Compound & Symmetry & System & Theory & Computed band gap E$_g$ [eV] & measured \\
\hline
ThTe$_2$I$_2$ & - & 2D slab & DFT (PBEsol) & 1.4 & - \\
rhombohedral BaTiO$_3$ & - & +1% [0001] uniaxial strain & DFT (PBEsol) & 2.6 & BaTiO3 (P4mm): band gap = 3.3 eV (n-type) \\
silver copper germanide AgCu$_2$Ge & Pm & - & RPBE & 0.0 & - \\
ordered Sr$_{0.5}$Ca$_{0.5}$Ni$_2$As$_2$ & C2/m & - & DFT (PBE) & 0.0 & - \\
4H-SiC & - & ε$_{biax}$ = +2% in the (0001) plane & WC & 2.0 & unstrained SiC (4H, P63mc): band gap = 3.3 eV (indirect) \\
Ti-Co-Al compound TiCo$_4$Al & F$\bar{4}$3m & - & r²SCAN+rVV10 & 0.0 & - \\
platinum palladium selenide PtPdSe$_4$ & P2$_1$/c & - & HSEsol & 0.8 & - \\
C15 ZrZn$_2$ & - & pressure: 5 GPa & DFT (PBE) & 0.0 & ZrZn2 (Fd-3m) at ambient pressure: band gap = 0 eV (a metal, no gap) \\
WSTe & P$\bar{6}$m2 & - & r²SCAN+SOC & 0.0 & - \\
B$_4$P$_3$N & P$\bar{4}$3m & - & r2SCAN meta-GGA & 0.7 & - \\
VHfZrNbO8 & I-4, No. 82 & under 1.5 GPa pressure & AM05 & 0.0 & - \\
LuOBr & P4/nmm & - & DFT (PBEsol) & 4.3 & - \\
BaLaBiCl8 & C2 & - & PBEsol0 & 5.1 & - \\
lead tin oxide PbSnO$_3$ & P4mm & in the unit cell of PbTiO$_3$ & HSEsol & 3.2 & unstrained PbSnO3 (Fd-3m): band gap = 2.8 eV (powder, UV-vis diffuse reflectance) \\
YScAlN3 & P3m1 & +0.5% biaxial strain in the (0001) plane & WC & 0.3 & - \\
zirconium iodide ZrI$_5$ & Cmcm & - & r²SCAN+SOC & 0.0 & - \\
wurtzite AlSb & - & -2.25% [0001] uniaxial strain & RPBE+D3 & 0.8 & unstrained AlSb (F-43m): band gap = 1.6 eV \\
Pt-Ni compound PtNi$_5$ & Pmmm & - & r2SCAN meta-GGA & 0.0 & - \\
Zn8S5Se3 & P3m1 & +1% uniaxial strain along [1-100] & HSE06@PBE & 2.5 & - \\
barium aluminum tantalum oxide Ba$_2$AlTaO$_6$ & Fm$\bar{3}$m & - & GW (G0W0 from PBE) & 5.2 & - \\
indium sulfide In$_2$S$_3$ & R$\bar{3}$c & - & HSE06@PBE & 1.1 & In2S3 (beta, tetragonal, I41/amd): band gap = 2.0 eV (single crystal, optical absorption) \\
platinum palladium titanium germanide PtPdTi$_2$Ge$_4$ & Pm & in the unit cell of PtPdNi$_2$Ge$_4$ & PW91 & 0.0 & - \\
indium gallium arsenide InGa$_2$As$_3$ & P6$_3$mc & - & r²SCAN+D4 & 0.3 & - \\
WSeTe & Pnnm & - & B3LYP & 1.8 & - \\